Simulation summary

ordered InP0.5Sb0.5 [P3m1] was studied in r²SCAN, where its mean atomic volume equals 30.3 Å³ per atom.
CrTa2 [I4/mmm] (+1% uniaxial deformation along [110], cell otherwise fixed) was studied in r²SCAN, where its average nearest-neighbor distance equals 2.671 angstrom, its shortest bond length from Ta to its first coordination sphere equals 2.671 angstrom and its d_max from Ta to its first coordination shell equals 3.362 angstrom.
Within PBEsol, Ca4As2HBr [R3m] (ordered R3m structure with 20% unlike-atom pairs) is found to have an E_rel (reference: R-3m ordering, 40% unlike pairs) of 120.0 meV/atom.
Within Stillinger-Weber (force field), Cd2HgS2Se [P3m1] is found to have an incompressibility of 59 GPa.
Within AM05, RbMgInTe2 [Cmme] is found to have a mean atomic volume of 41.1 Å³ per atom.
Within r²SCAN, hexagonal CrSi2 (-0.75% isotropic strain within the (0001) plane) is found to have a computed bandgap of 0.60 eV. Experimentally, unstrained CrSi2 (C40 hexagonal, P6222) has a band gap of 0.35 eV (indirect).
Mg2GeSe4 [Fd-3m] (-0.75% isotropic strain within the (001) plane) was studied in mBEEF, where its strain-induced change in total energy equals 0.674 meV/atom and its direction-averaged in-plane stress σ_ip (positive for tension) equals -0.667 GPa.
Within PBEsol, CdFe6Si [R-3m] is found to have a total magnetic moment per atom of 1.49 μB per atom.
Within r2SCAN+D3(BJ), HgN3 [P21/c] (at 0.5 GPa) is found to have a direction-averaged hole mass m_h (harmonic mean) of 0.732 m₀.
Mn5Li7O12 [P2/m] ((100)-plane biaxial strain: -3%, cell clamped out of plane) was studied in r²SCAN, where its total magnetic moment per atom equals 0.50 μB per atom.
Within vdW-DF-cx, NaKFrSb [P-3m1] is found to have a mean atomic volume of 42.1 Å³ per atom.
Within r²SCAN, AlMo8 [C2/m] is found to have a N(E) within ~0.2 eV of E_F of 0.531 states/eV per atom.
Se [C2/m] was studied in rev-vdW-DF2, where its mean atomic volume equals 26.9 Å³ per atom. In experiments on Se (P21/c), the volume is 29.81 Å³/atom (299 K, diffraction).
Ge6SnTe8 [R-3] was studied in rev-vdW-DF2, where its mean atomic volume equals 30.2 Å³ per atom.
AlIrY [P-62m] was studied in PBEsol, where its N(E) within ~0.2 eV of E_F equals 0.664 states/eV per atom.
Within LDA (VWN), TiAuNiGa [F-43m] (on the lattice of TiPdNiGa) is found to have a total magnetic moment per atom of 0.00 μB per atom.
Within rVV10, C10H6N2O4 [P-1] (under an applied pressure of 1.5 GPa) is found to have a lowest optical-branch frequency at the BZ center (negative for an imaginary mode) of 57.09 cm⁻¹.
Bi2CoBa [Cmcm] (spin-polarized, FM) was studied in N12, where its total magnetic moment per atom equals 0.12 μB per atom.
Within r²SCAN, K2SI3Br3 [Fmm2] ((001)-plane biaxial strain: +2.4%, cell clamped out of plane) is found to have an average electron effective mass of 0.31 m₀.
Fe5Al3 [Cmmm] (+0.75% uniaxial strain along [001]) was studied in HSE06 (remark: doubtful: the cells may be in different spin or electronic states, so their differences needn't come from the stated change), where its total magnetic moment per atom equals 1.59 μB per atom.
Within rSCAN, PtCu [Pm-3m] is found to have a N(E) within ~0.2 eV of E_F of 1.218 states/eV per atom and an average v_F of 3.012 10⁵ m/s.
Within r2SCAN-L, TiRhAgAl [I-4m2] is found to have a N(E) within ~0.2 eV of E_F of 0.870 states/eV per atom and an average v_F of 2.481 10⁵ m/s.
Ga5AgRu4 [P4/mmm] was studied in PBEsol, where its E_f equals -0.25 eV atom⁻¹.
LuY7C3N [R3m] (under an applied pressure of 3 GPa) was studied in PBEsol, where its N(E) within ~0.4 eV of E_F equals 0.786 states/eV per atom.